First-principles data

With rVV10, we obtain for an As_{Se} center (site 1 of 3) in TaSn₃S₄Se₄ [Pm] (1 of 8 replaced) a mean density of states in a window of roughly ±0.4 eV centred on EF of 0.248 states/eV per atom.
With rMS-RPBEl, we obtain for a neutral Te vacancy (site 2 of 2) in Ga8Te2Se3S3 [P1] (32-atom cell, from the pure elements) (remark: doubtful: it includes the strain energy of another functional's geometry) a ΔEf of 1.30 eV.
With r2SCAN+SOC, we obtain for a neutral Cu vacancy in SrScCuTe3 [Cmcm] (36-atom cell, from the pure elements) (remark: doubtful: it includes the strain energy of another functional's geometry) a ΔEf of 0.22 eV.
With r²SCAN, we obtain for a Sn_{Cu} center in chalcopyrite CuBSe₂ [I-42d] (1 of 8 replaced) a unit cell dimension a of 5.406 Å, a c lattice constant of 9.583 Å, a ⟨d⟩ from the doped site to its 4 NNs of 2.735 Å and a ΔV/V (per-atom volumes) of 3.515 %.
Calculations on the (11-20) facet of Ti₂PtAgAl₂ [P-6m2] (8.8 Å thick film) with r²SCAN yield a work function Φ of 4.71 eV.
Calculations on a neutral Oᵢ center in Ca₃CuIn₃Si₂ [P31m] (27-atom supercell, referenced to the pure elements) with MACE-MPA-0 (machine-learned potential) yield a ΔEf of -4.17 eV.
With HSE, we obtain for Mn₂Fe₃Al₃ [Immm] (remark: doubtful: it includes the strain energy of another functional's geometry) a heat of formation of 0.66 eV/atom.
Calculations on a neutral Te interstitial in Cd2Zn2Se3Te [Pm] (32-atom cell, from the pure elements) with MACE-MPA-0 (machine-learned potential) yield a ΔEf of 1.69 eV.
Calculations on ZrNiSi [Imm2] with vdW-DF-C09 yield a mean density of states in a window of roughly ±0.4 eV centred on EF of 0.584 states/eV per atom.
Calculations on the (0 1 0) facet of Ga₂NP [Cm] (8.8 Å thick film) with r2SCAN-L (remark: doubtful: it includes the strain energy of another functional's geometry) yield a specific surface energy of 0.64 J/m2.
As measured, ZrO (Fm-3m) has a volume of 12.33 Å³/atom (diffraction). Calculations on ZrO [C2/m] with MACE-MPA-0 (machine-learned potential) yield an average volume per atom of 13.9 Å^3/atom.
With r2SCAN+D3(BJ), we obtain for an isolated sheet of NbS₂ [R3m] (layer count 4) a cleavage energy Ecl of 0.59 J/m2.
Calculations on the (1 1 0) facet of TaNbW₂ [P4/mmm] (6.8 Å thick film) with r²SCAN yield a work function Φ of 4.80 eV.
With HSE, we obtain for the (001) surface of BaSnS3 [Pnma] (7.3 Å film) a specific surface energy of 0.55 J/m2.
With r²SCAN, we obtain for In₆Sn [R-3] (remark: doubtful) a mean density of states in a window of roughly ±0.4 eV centred on EF of 0.496 states/eV per atom.
Calculations on In₅Al₂N₃As₄ [R3m] with r²SCAN yield a mean density of states in a window of roughly ±0.4 eV centred on EF of 0.071 states/eV per atom.
Calculations on Mn substituting for Cu (site 1 of 2) in YbCu2 [P63/mmc] (1 in 24) with r2SCAN+SOC (remark: 4f moments left out) yield a net spin magnetic moment per cell of 3.912 Bohr magnetons, a largest single-site spin moment (m_max) of 3.804 Bohr magnetons and a highest atom-resolved orbital moment mL in absolute value of 0.019 Bohr magnetons.
Calculations on the (1 1 0) facet of Zr₄NbZn₅ [P4/mmm] (7.1 Å thick film) with HSEsol (remark: doubtful: it includes the strain energy of another functional's geometry) yield a specific surface energy of 1.97 J/m2.
With HSE12, we obtain for a neutral V_{Ba} center in Ba₂ScTiO₆ [Fm-3m] (30-atom supercell) a net spin magnetic moment per cell of 5 Bohr magnetons and a largest single-site spin moment (m_max) of 0.587 Bohr magnetons.
When undoped Hg3AsS4Br (P63mc) is measured, the band gap is 2.43 eV (optical absorption). With HSE, we obtain for a Cu_{Hg} center in Hg₃AsS₄Br [P6₃mc] (1 of 12 replaced) (remark: doubtful: it relaxed to a cell whose proportions differ from the given one's by over 8%) a calculated widest band gap in the vicinity of the Fermi level of 1.281 eV, a calculated energy gap between occupied and unoccupied states of 1.281 eV, a net spin magnetic moment per cell of 1 Bohr magnetons and a largest single-site spin moment (m_max) of 0.512 Bohr magnetons.
With HSE, we obtain for the (1 1 0) facet of RuFeP₄ [P2/m] (9.7 Å thick film) a calculated lowest direct band-gap energy E_dir of 0.292 eV.
With r2SCAN+rVV10+SOC, we obtain for Bi substituting for As in a sheet of Ni5AsTe2 (1 in 4) a work function Φ of 4.38 eV.
With r²SCAN, we obtain for the (1 0 0) facet of Ir₅Co₄ [I4/mmm] (7.8 Å thick film) (remark: not the ground state) a specific surface energy of 2.72 J/m2.
With LAK, we obtain for Y substituting for Sr in SrMg6Ag2 [P4/mmm] (1 in 4) a mean density of states in a window of roughly ±0.4 eV centred on EF of 0.407 states/eV per atom.
Calculations on a Ga_{C} center in Sr₂CN₂ClBr [Cm] (doped with 12.5% gallium) with vdW-DF-C09 yield a net spin magnetic moment per cell of 1 Bohr magnetons and a largest single-site spin moment (m_max) of 0.561 Bohr magnetons.
Experiment gives AgBr (Fm-3m) an electron affinity of 3.5 eV. Calculations on the (1 1 0) facet of rock salt AgBr (14.0 Å thick film) with r²SCAN yield an EA of 4.43 eV.
With GGA-PBEsol, we obtain for a neutral V_{Se} center (site 1 of 3) in Pb₄Sn₂Se₃Te₃ [P1] (24-atom supercell) a calculated energy gap between occupied and unoccupied states of 0.000 eV.
With r2SCAN+rVV10, we obtain for a Bi_{Ni} center in Ni₂GeO₄ [Fd-3m] (1 of 8 replaced) (remark: doubtful: it includes the strain energy of another functional's geometry) a substitution energy of 3.61 eV.
With AM05, we obtain for a Si_{Sb} center in RbSrSb [P4/nmm] (1 of 8 replaced) a net spin magnetic moment per cell of 1 Bohr magnetons and a largest single-site spin moment (m_max) of 0.530 Bohr magnetons.
With SOGGA, we obtain for a sheet of TaSnPtS6 [Cm] (2 layers) a mean density of states in a window of roughly ±0.2 eV centred on EF of 0.403 states/eV per atom.
Calculations on the (11-20) facet of Ta₃TiC₄ [R-3m] (6.2 Å thick film) with HISS yield a mean density of states in a window of roughly ±0.2 eV centred on EF of 0.329 states/eV per atom.
With HSE, we obtain for Ga₆Al₄As₃NP₆ [C2] a calculated E_gap of 1.81 eV.